First-principles data

Formula; Space group; System; Method; Remark; Highest zone-center phonon [cm⁻¹]; experimental value
AgIn2PSe2; I-4m2; -1% biaxial strain in the (001) plane; r²SCAN; without LO-TO splitting; 319; -
MgTe; F-43m; +1% [001] uniaxial strain; GGA-PBEsol; without LO-TO splitting; 239; unstrained MgTe (phase not stated): zone-centre TO phonon 235 cm⁻¹ (300 K, Raman spectroscopy)
Pb2MgSSe2; Imm2; -; GGA-PBEsol; without LO-TO splitting; 218; -
ordered Si0.5Ge0.5; P3m1; -; Tersoff (force field); without LO-TO splitting; 447; Si0.5Ge0.5 (diamond-type random alloy, Fd-3m): highest zone-centre phonon 490 cm⁻¹ (film, 300 K, Raman scattering)
Nb6C2ON3; Cm; -; r²SCAN; without LO-TO splitting; 717; -
AlB3AsSb3; Pmm2; -; r²SCAN; without LO-TO splitting; 605; -
Cd3ZnS2Te2; P3m1; 6 GPa; LDA+SOC; without LO-TO splitting; 347; -
Ba2ZrS2Te2; I4/mmm; -; GGA-PBEsol; without LO-TO splitting; 334; -
BaAl2PtAu; I4mm; -; HSE; without LO-TO splitting; 288; -
Pt2CuAl3; P-3m1; -; PET-OMat-S (machine-learned potential); without LO-TO splitting; 280; -
TiVTa2C4; P2/m; -; GGA-PBEsol; without LO-TO splitting; 739; -
Rb4HClBr2; P2/m; -2% [001] uniaxial strain; r²SCAN; without LO-TO splitting; 464; -
ordered As2Se1.5Te1.5; Cm; (100)-plane biaxial strain: -3%; PET-OMAD-S+D3(BJ) (machine-learned potential); without LO-TO splitting; 234; -
CaZrPbO5; P-1; +2.4% [100] uniaxial strain, lateral dimensions fixed; GGA-PBEsol; without LO-TO splitting; 664; -
Nb3Pt4; I4/mmm; -; HSE; without LO-TO splitting; 249; -
Na2AuH5; I4mm; -; GGA-PBEsol; without LO-TO splitting; 2015; -
ordered InP0.6Sb0.4; Imm2; -; r²SCAN; without LO-TO splitting; 326; -
Sc4SiSe3; I4/mmm; -2% [100] uniaxial strain; r²SCAN; without LO-TO splitting; 365; -
NaSnAs; P63mc; -; PET-MAD-S 1.6+D3(BJ) (machine-learned potential); without LO-TO splitting; 229; -
AuInS2; I-42d; -; PET-OMAD-S (machine-learned potential); without LO-TO splitting; 296; -
CaTiIr; P4/nmm; -; PET-OMat-S (machine-learned potential); without LO-TO splitting; 282; -
ordered InP0.4As0.6; Cm; 1.5 GPa; GFN1-xTB (tight binding); without LO-TO splitting; 350; -
SiC2N4; Pn-3m; at 2 GPa; r²SCAN; without LO-TO splitting; 2497; -
LaYO3; R-3; -; r²SCAN; without LO-TO splitting; 554; -